First-principles data

We ran PET-MAD-S 1.6 (machine-learned potential) on Pb substituting for Ga (next to 1 As and 3 Sb) in In5Ga2AsSb6 [Cm] (1 in 6) and found that its substitutional energy is 0.82 eV.
We ran r²SCAN+D3(BJ) on a sheet of NbOBr2 [P-1] (1 layer) and found that its cleaving energy is 0.24 J/m².
When a neutral As monovacancy (site 4 of 8) in Al₂Ga₃In₃As₈ [R3m] (64-atom cell, from the pure elements) is calculated with r²SCAN (remark: doubtful), the ΔE_f is 2.51 eV.
We ran r²SCAN on InSc₂N₃ [I4/mmm] and found that its bulk modulus K is 202 GPa.
We ran GAM on Co₂Mn₂SiGe [Pmn2₁] and found that its electron spin polarization in an energy window around E_F is -31.82 % and its maximum local spin moment is 3.387 μB.
We ran HSE on TaLuN₂O [Fmmm] and found that its formation enthalpy is -1.93 eV/atom.
We ran v2-sregTM on a substitutional Pb impurity at the Al site in AlAuCa [P4/nmm] (1 in 8) and found that its density of states within about 0.4 eV of the Fermi energy is 0.442 states/eV per atom.
When a substitutional Sb impurity at the Si site in A15 Mo₃Si (1 in 8) is calculated with DFT-LDA, the density of states within about 0.4 eV of the Fermi energy is 0.506 states/eV per atom.
We ran r²SCAN on Si substituting for Ga (site 2 of 4) in Sr3Ga8 [C2/m] (1 in 24) and found that its density of states within about 0.4 eV of the Fermi energy is 0.318 states/eV per atom.
We ran HSE12 on the (100) AlInSr₃Si₂ surface [Imm2] (8.5 Å film) (remark: doubtful: it includes the strain energy of another functional's geometry) and found that its surface formation energy is 0.91 J/m².
We ran HSE12 on the (110) Ir₄Ru surface [I4/m] (17.1 Å film) and found that its work function is 5.02 eV.
We ran HSE on gamma′-AlNi₃ and found that its density of states within about 0.4 eV of the Fermi energy is 0.230 states/eV per atom, its electron spin polarization in an energy window around E_F is 0.71 % and its maximum local spin moment is 0.515 μB. In the lab, AlNi3 (Pm-3m) shows an ordered moment of 0.075 μB (cubic Cu3Au type (L1_2), for Ni, magnetisation).
When Mo₂TiSe₂Te₄ [P3m1] is calculated with B1WC, the calculated largest gap near E_F is 0.230 eV and the calculated gap between the highest occupied and lowest unoccupied levels is 0.177 eV.
We ran vdW-DF3-opt2 on the (100) Cu₂Au₃Pd₃ surface [Immm] (5.9 Å film) (remark: doubtful: it includes the strain energy of another functional's geometry) and found that its surface formation energy is 1.73 J/m².
When a substitutional Na impurity at the Fe site in L12 Fe₃Ge (1 in 24) is calculated with GGA-PBEsol, the density of states within about 0.4 eV of the Fermi energy is 0.887 states/eV per atom, the electron spin polarization in an energy window around E_F is -50.00 %, the net magnetic moment of the simulation cell (spin only) is 47.46 μB and the maximum local spin moment is 2.206 μB.
When SnReS4 [Cm] is calculated with optB88-vdW, the density of states within about 0.4 eV of the Fermi energy is 0.339 states/eV per atom.
We ran mBEEF on a neutral Ca monovacancy (site 1 of 2) in ZnCaGe [P6̄m2] (36-atom cell) (remark: doubtful: the average over energy may be far from the value at the Fermi level itself, and can even change the other way) and found that its density of states within about 0.4 eV of the Fermi energy is 0.258 states/eV per atom.
When AgSn [I4/m] is calculated with GAM (remark: doubtful: it includes the strain energy of another functional's geometry), the formation enthalpy is 0.17 eV/atom.
When neutral antisite Sn on the Pd sublattice in SnPd₂Sr₅ [Fmmm] (32-atom cell) is calculated with GGA-PBEsol, the density of states within about 0.4 eV of the Fermi energy is 0.566 states/eV per atom.
We ran DD-r²SCANH on KB₂TaO₆ [Pmn2₁] and found that its calculated largest gap near E_F is 7.106 eV and its calculated gap between the highest occupied and lowest unoccupied levels is 7.106 eV.
We ran SCAN+rVV10 on a substitutional Pt impurity at the Ir site in IrFe₄Cr [F4̄3m] (1 in 4) (remark: doubtful: it includes the strain energy of another functional's geometry) and found that its substitutional energy is -0.62 eV.
When Al substituting for Ta in TaB2 [P-3m1] (1 in 18) is calculated with HSE, the density of states within about 0.4 eV of the Fermi energy is 0.273 states/eV per atom.
We ran r²SCAN+D3(BJ)-ATM on a neutral O interstitial in ordered TiIn₀.₅Ga₀.₅ [P4/mmm] (32-atom cell) and found that its density of states within about 0.4 eV of the Fermi energy is 0.648 states/eV per atom.
We ran r²SCAN on the (11-20) surface of MgCuAs [P3m1] (8.2 Å film) and found that its valence band maximum below the vacuum level is 4.07 eV.
We ran HSE on a neutral Sn-on-Mg antisite (4-fold site) in Mg4SnSiO8 [C2/m] (28-atom cell) and found that its average outward displacement of the defect's nearest neighbors is 0.096 Å and its largest displacement of a host atom is 0.242 Å.
We ran MACE-MPA-0 (machine-learned potential) on GaIr₂Ti₈ [C2/m] and found that its formation enthalpy is -0.47 eV/atom.
When the (110) surface of Fe3Co2Pd [P4/mmm] (3.8 Å film) is calculated with HSE, the density of states within about 0.2 eV of the Fermi energy is 0.346 states/eV per atom, the electron spin polarization in an energy window around E_F is -47.60 % and the maximum local spin moment is 3.274 μB.
We ran BEEF-vdW on a neutral B monovacancy (site 2 of 2) in Rh₆B₂Sn₃Bi₂ [P6̄2m] (26-atom cell) and found that its density of states within about 0.4 eV of the Fermi energy is 0.425 states/eV per atom.
We ran r²SCAN+D3(BJ) on a substitutional Pd impurity at the Ta site (site 1 of 2) in Ta₄SrO₁₁ [P6₃22] (1 in 8) and found that its calculated largest gap near E_F is 1.831 eV and its calculated gap between the highest occupied and lowest unoccupied levels is 0.000 eV.
We ran HSE on Cu₃AuBa₂As₄ [P4̄m2] and found that its density of states within about 0.4 eV of the Fermi energy is 0.309 states/eV per atom.
When the (112̄0) IrNaS₂ surface [P3̄m1] (5.4 Å film) is calculated with GGA-PBEsol, the calculated bandgap is 0.00 eV.
We ran SevenNet-l3i5+D3(BJ) (machine-learned potential) on a sheet of GaSF [P3m1] (2 layers) and found that its cleaving energy is 0.53 J/m².